Within RPBE, TaP [Fm-3m] is found to have a volume of 16 Å³ per atom. SrAl₂HfO₆ [P4/mmm, No. 123] (P = 2 GPa) was studied in LDA+SOC, where its volume equals 10 Å³ per atom. NaSr₂OsS₆ [Fm3̄m, No. 225] (P = 1.5 GPa) was studied in PBEsol, where its volume equals 21 Å³ per atom. Pb₈S₆SeTe [R3̄m, No. 166] (-0.5% strain applied along the [0001] axis) was studied in PBE, where its volume equals 28 Å³ per atom. Within PET-OMat-S (machine-learned potential), ordered Mg₀.₅Zn₀.₅O [P4/mmm, No. 123] ((100) plane strained biaxially by -2.25%) is found to have a volume of 10 Å³ per atom. When PdLi (Pm-3m) is measured, the volume is 13.31 Å³/atom (diffraction). Within PBEsol, CsCl-type PdLi [Pm3̄m, No. 221] is found to have a volume of 13 Å³ per atom. BaSrHf2O6 [P4/mmm] (+1% biaxial strain in the (100) plane) was studied in PBEsol, where its volume equals 14 Å³ per atom. Within GFN1-xTB (tight binding), GeBi₄Te₇ [P3̄m1, No. 164] ((0001) plane strained biaxially by +2%) is found to have a volume of 29 Å³ per atom. Within PBE, AuPdIn8 [C222] is found to have a volume of 25 Å³ per atom. Within PET-OMAD-S+D3(BJ) (machine-learned potential), MgSnO₂ [Imma, No. 74] is found to have a volume of 15 Å³ per atom. Dy₁₈MnFe₂Bi₆ [Amm2, No. 38] was studied in PBE, where its volume equals 28 Å³ per atom. ordered Hf₀.₅Ti₀.₅Te₂ [P4̄m2, No. 115] was studied in r²SCAN, where its volume equals 29 Å³ per atom. Within optB88-vdW, HfZrTi₂S₈ [P3m1, No. 156] ((0001) plane strained biaxially by +3%) is found to have a volume of 22 Å³ per atom. Within PBE, Sr₂MgWO₆ [I4/m, No. 87] is found to have a volume of 13 Å³ per atom. Within MEAM (force field), Mn₂CoNi [Pmmm, No. 47] (P = 12 GPa) is found to have a volume of 11 Å³ per atom. Within PBE, SrZrPd₄Ga₄ [P4mm, No. 99] is found to have a volume of 19 Å³ per atom. Within PET-MAD-S 1.6 (machine-learned potential), WMo3 [P2/m] (+3% biaxial strain in the (001) plane) is found to have a volume of 16 Å³ per atom. MoCo2Al [Fm-3m] (+3% uniaxial strain along [001]) was studied in SevenNet-l3i5 (machine-learned potential), where its volume equals 13 Å³ per atom. FePd [Pm3̄m, No. 221] was studied in rev-vdW-DF2 (remark: not the ground state), where its volume equals 14 Å³ per atom. HfNF [F4̄3m, No. 216] was studied in LDA, where its volume equals 11 Å³ per atom. GaAlNAs [Pmc2₁, No. 26] was studied in MACE-MPA-0 (machine-learned potential) (remark: doubtful: it relaxed to a cell whose proportions differ from the given one's by over 8%), where its volume equals 16 Å³ per atom. When VSe (P63/mmc) is measured, the volume is 16.59 Å³/atom (diffraction). VSe [Fm-3m] was studied in LDA (remark: not the ground state), where its volume equals 17 Å³ per atom. AuO₂ [Fd3̄m, No. 227] was studied in MACE-MPA-0 (machine-learned potential), where its volume equals 16 Å³ per atom. Within PBE, ordered Sc₀.₆Ga₀.₄N [I4/mmm, No. 139] ((001) plane strained biaxially by -1.2%) is found to have a volume of 11 Å³ per atom.